Computed values

WMoS2Se2 (space group C2/m), sheet, 3 monolayers; r2SCAN meta-GGA; calculated band gap 1.20 eV; vs observed: WMoS2Se2 (alloy, P63/mmc): optical gap 1.74 eV (nanostructure, UV-Vis absorbance)
Co4Al5Si (space group C2/m); r2SCAN meta-GGA; density of states within about 0.2 eV of the Fermi level 0.536 states/eV per atom
RbMgMnCl6 (space group C2); r2SCAN+rVV10; volume 27.9 Å³/atom
TiNi3Si8 (space group R-3m); HISS; density of states within about 0.4 eV of the Fermi level 0.253 states/eV per atom
YCuTe2 (space group P2/m), Ag substituting for Cu, 12.5% Ag; HSE06 hybrid DFT; lattice constant a 6.993 Å; lattice constant b 4.358 Å; lattice constant c 7.543 Å; mean distance from the doped site to its 4 nearest neighbours 2.762 Å; change in volume per atom 1.419 %
SrTaIr2Al (space group I-4m2), neutral Ir vacancy (V_Ir), pure-element reservoirs, 25-atom supercell; r2SCAN meta-GGA; formation energy 3.46 eV
Cd3Zn3Se5Te (space group Cm), Al dopant on a Cd site (Al_Cd) (site 2 of 3), on 1 of 9 sublattice sites; PET-OMat-S+D3(BJ) (machine-learned potential); substitution energy -0.20 eV
Mo(001) surface (space group Pm-3n), slab thickness = 10.6 Å; DFT-LDA; work function 4.40 eV; vs observed: Mo (Im-3m): work function 4.5 eV (single crystal, (001) face, thermionic emission)